Formula & Symmetry & Theory & Remark & Magnetization M [μ_B/atom] & experiment \\
\hline
Nb6Ni16Si7 & Fm-3m & r2SCAN & - & 0.0 & - \\
NaGdTi2O6 & Pmn21 & r²SCAN+U & the magnetic order is undecided & 0.7 & - \\
Mn3Ru2Si3 & P63/mcm & r2SCAN & - & 0.0 & - \\
Sc3C & R-3m & r2SCAN & - & 0.0 & - \\
Co & Fm-3m & r²SCAN+rVV10 & - & 1.8 & net moment = 1.75 μB/atom (extrapolated to 0 K, by extrapolation from cubic alloys) \\
Ca2ScPt7As3 & I-4m2 & r2SCAN & - & 0.0 & - \\
NbGaSi & Cmcm & r²SCAN+rVV10 & - & 0.0 & - \\
Sc2Mg2C & P-3m1 & r2SCAN & the magnetic order is undecided & 0.2 & - \\
La4SeBr5 & C2/m & r2SCAN & - & 0.0 & - \\
La4BiTe3 & I4/mmm & r2SCAN & - & 0.0 & - \\
TaRh5Ga4 & R-3m & r2SCAN & the magnetic order is undecided & 0.1 & - \\
Na4CoO3 & Cc & r²SCAN+U & - & 0.0 & - \\
ThP2 & Pnma & r2SCAN & - & 0.0 & - \\
Ba2PtSb2 & C2/m & PBEsol & - & 0.0 & - \\
Y3Cu9Al2 & Immm & r2SCAN & - & 0.0 & - \\
K2NaGaP2 & Ibam & HSE06 & - & 0.0 & - \\
YInS3 & P212121 & HSEsol & - & 0.0 & - \\
AlTa2O6 & P42/mnm & PBEsol & - & 0.0 & - \\
Tl2HgTe2 & Pbam & r²SCANh & - & 0.0 & - \\
NiAs-type NiBi & - & r2SCAN & - & 0.0 & - \\
Ba7ScTa16O48 & P-31m & r²SCANh & the magnetic order is undecided & 0.0 & - \\
CsPO2NH & R-3 & r2SCAN & - & 0.0 & - \\
LaTiN2 & Pmmn & r2SCAN & - & 0.0 & - \\
ZrCo2Si2 & I4/mmm & PBEsol & - & 0.0 & - \\